First-principles data

r²SCAN run on BaSnO3 in Cmmm, on the lattice of PbSnO3 finished: calculated band gap = 1.34 eV; vs measured: unstrained BaSnO3 (cubic perovskite, Pm-3m): band gap = 2.95 eV (single crystal, optical transmission)
HSE06@PBE run on BiSbS3 in C2, No. 5, +3% equibiaxial strain in (001) finished: calculated band gap = 1.53 eV
DFT-LDA run on cubic Ag2O in Pn-3m, No. 224 (remark: doubtful: so small a gap may close between the k-points) finished: calculated band gap = 0.06 eV; vs measured: band gap = 1.35 eV (approximate)
GW (G₀W₀@PBE) run on wurtzite LiF, (0001) in-plane biaxial strain of +2%, no out-of-plane cell relaxation finished: calculated band gap = 11.74 eV; vs measured: unstrained LiF (NaCl structure, Fm-3m): band gap = 13.6 eV
GGA-PBEsol run on Pd3Co3Si2Ge in Pm, +6.75% shear strain between [001] and [010] finished: calculated band gap = 0.00 eV
HSE06@PBE run on Hf2N2O in P-1, No. 2 finished: calculated band gap = 3.18 eV
GW (G₀W₀@PBE) run on InGa5P3As3 in Cm, No. 8, -0.75% equibiaxial strain in (001) finished: calculated band gap = 1.45 eV
PBE0@PBE run on WTeO6 in P21/c, No. 14 finished: calculated band gap = 4.16 eV
GGA-PBEsol run on Ru, +1.5% equibiaxial strain in (10-10) finished: calculated band gap = 0.00 eV; vs measured: unstrained Ru (hexagonal, P63/mmc): band gap = 0 eV (a metal, no gap)
GW (G₀W₀@PBE) run on SnGe3Se4 in Pm, No. 6 finished: calculated band gap = 0.83 eV
SCAN run on Hf3ZrO8 in P1, No. 1 finished: calculated band gap = 4.59 eV
GGA-PBEsol run on SnVSe4 in Pc finished: calculated band gap = 0.00 eV